DFT results

We ran DFT-r2SCAN on Ir<sub>4</sub>Re<sub>2</sub>BaP<sub>2</sub> (P4/mmm) and found that its formation energy is -0.63 eV per atom.
We ran r2SCAN+rVV10 on CrSr<sub>3</sub>SbO<sub>3</sub> (P6<sub>3</sub>/m) and found that its formation energy is -2.39 eV per atom.
We ran r2SCAN+D4 on (C4H4N2)(Br2) (Immm) and found that its formation energy is 0.04 eV per atom.
When Zn<sub>2</sub>P<sub>2</sub>Se<sub>6</sub> (P-1) is calculated with r2SCAN+rVV10, the formation energy is -0.37 eV per atom.
When Cs2KAg3Sb2 (R-3m) is calculated with DFT-r2SCAN, the formation energy is -0.38 eV per atom.
We ran PBE+U on Fe<sub>2</sub>CaSrO<sub>5</sub> (C2) and found that its formation energy is -2.38 eV per atom.
When InAgTe<sub>2</sub> (Pmc2<sub>1</sub>) is calculated with r2SCAN+rVV10, the formation energy is -0.32 eV per atom. Experimentally, InAgTe2 (I-42d) has a formation enthalpy of -123 kJ/mol, or -0.3187 eV/atom.
We ran r2SCAN+rVV10 on BiTl<sub>2</sub>CsBr<sub>6</sub> (P2<sub>1</sub>/c) and found that its formation energy is -1.12 eV per atom.
When Zr2Cu (P63/mmc) is calculated with DFT-r2SCAN, the formation energy is 0.01 eV per atom. Experimentally, Zr2Cu (I4/mmm) has a formation enthalpy of -32.85 kJ/mol (high-temperature calorimetry).
When Bi<sub>2</sub>Ni<sub>3</sub>S<sub>2</sub> (R-3m) is calculated with DFT-r2SCAN, the formation energy is -0.08 eV per atom.
When NaZnP (F-43m) is calculated with DFT-HSE06, the formation energy is -0.33 eV per atom.
When Rb2Cr3F9 (P1) is calculated with r2SCAN+U, the formation energy is -2.92 eV per atom.
We ran DFT-r2SCAN on Ti4Ni3Pd (Amm2) and found that its formation energy is -0.39 eV per atom.
When Dy₂NiO₄ (Cmce) is calculated with r2SCAN+U, the formation energy is -3.08 eV per atom.
We ran r2SCAN+rVV10 on RuRbCl<sub>6</sub> (C2/c) and found that its formation energy is -1.18 eV per atom.
We ran r2SCAN+rVV10 on Pb<sub>2</sub>OICl (Cmme) and found that its formation energy is -1.21 eV per atom.
When N<sub>4</sub>H<sub>4</sub>Cl<sub>4</sub> (P-1) is calculated with rev-vdW-DF2, the formation energy is -0.05 eV per atom.
When TiZr<sub>5</sub>Ca<sub>6</sub>F<sub>36</sub> (C2/m) is calculated with PBE0, the formation energy is -4.01 eV per atom.
When Mg₂NiFeO₄ (Imma) is calculated with r2SCAN+U, the formation energy is -2.18 eV per atom.
We ran DFT-r2SCAN on Fe<sub>3</sub>Zr<sub>2</sub>Si (R-3m) and found that its formation energy is -0.44 eV per atom.
When Heusler Pd2ZrAl (Fm-3m) is calculated with DFT-r2SCAN, the formation energy is -0.83 eV per atom.
We ran r2SCAN+U on CoBrCl (Pmn2<sub>1</sub>) and found that its formation energy is -0.82 eV per atom.
We ran r2SCAN+U on Mn<sub>5</sub>CuNa<sub>4</sub>O<sub>10</sub> (P-1) and found that its formation energy is -1.89 eV per atom.
When LiYMo3O8 (P3m1) is calculated with r2SCAN+U, the formation energy is -2.38 eV per atom.